[derived from HSE06, and from the study of doping limits (r²SCAN, against HSE06's band edges)] ordered GaSb0.125As0.875 (space group F-43m, no. 216): span between the two doping limits = 2.24 eV
[r²SCAN] Dy4TcGa12 (space group Im-3m, no. 229): bulk modulus = 90 GPa
[r²SCAN] CoAl4 (space group Imma), (001) surface, no spin: surface energy = 1.3 J/m²
[r²SCAN] wolframite-type ZnWO4, neutral W vacancy defect: change of the net moment by a vacancy = 0.00 μB
[r²SCAN+rVV10] In2SnSe4 (space group C2/m, no. 12), neutral In vacancy defect: change of the net moment by a vacancy = 0.00 μB
[r²SCAN+rVV10] InSe3 (space group P1, no. 1), neutral Se vacancy defect, Se-rich regime: formation energy = 0.1 eV
[r²SCAN] Ca2PtN2 (space group Immm, no. 71), (013) face: surface energy = 1.0 J/m²
[DFT-LDA] B31 NiSi: volume = 12 Å³ per atom [lab value: volume 12.09 Å³/atom (diffraction)]